Calculations on rhombohedral Ti3La4O12 [R-3] (under biaxial strain of -0.8% in the (0001) plane) with evGW@r2SCAN yield a theoretical band gap of 5.73 eV. Measurements on Ti3La4O12 (R-3) find an optical gap of 3.9 eV (at an unstated temperature, from a diffuse-reflectance Tauc plot, on a powder).
Calculations on orthorhombic C4H6N2Te2Si [Pmmn] (at p = 1 GPa) with DD-r2SCANH+SOC yield a theoretical band gap of 4.48 eV.
With LAK, we obtain for TlIn4I5 [R-3m] a theoretical band gap of 1.74 eV.
Calculations on orthorhombic Ga2Cu3Pt3 [Pmmm] with PBEsol yield a theoretical band gap of 0.00 eV.
Calculations on orthorhombic Cd4SeTeS2 [Amm2] (under biaxial strain of +0.8% in the (100) plane) with GLLB-SC yield a theoretical band gap of 0.92 eV.
Calculations on monoclinic Sc2Ag2Te3Se [Pc] with r2SCAN0 yield a theoretical band gap of 3.25 eV.
With HSE06, we obtain for monoclinic potassium tetrachloroplumbate(II) [C2/m] a theoretical band gap of 4.43 eV.
With r2SCAN+D3(BJ), we obtain for monoclinic C8H8P2Se2 [C2/c] (at p = 3 GPa) a theoretical band gap of 0.00 eV.
Calculations on rhombohedral ZnNiCo2Zr4 [R-3m] with HSE03 yield a theoretical band gap of 0.00 eV.
With HSE06, we obtain for NbCl4 [C2/m] a theoretical band gap of 2.04 eV.
Calculations on monoclinic ordered SnSe0.25S0.75 [Pm] (under biaxial strain of -1.2% in the (010) plane) with HSE06 yield a theoretical band gap of 0.77 eV. In the lab, SnSe0.25S0.75 (alloy, orthorhombic, Pnma) shows a smallest direct gap of 1.2 eV (film, UV-Vis transmission).
With rSCAN, we obtain for monoclinic LiH3NI [P21] a theoretical band gap of 4.61 eV.
With M06-SX, we obtain for cubic LiRb2AsF6 [Fm-3m] a theoretical band gap of 6.62 eV.
With HLE17, we obtain for triclinic C10H14O4Pt [P-1] a theoretical band gap of 2.71 eV.
Calculations on AgCu [P4/mmm] (-1% uniaxial strain along [100]) with HSE06 yield a theoretical band gap of 0.00 eV.
Calculations on orthorhombic CrV2Si6 [C222] (under biaxial strain of +1% in the (100) plane) with WC yield a theoretical band gap of 0.00 eV.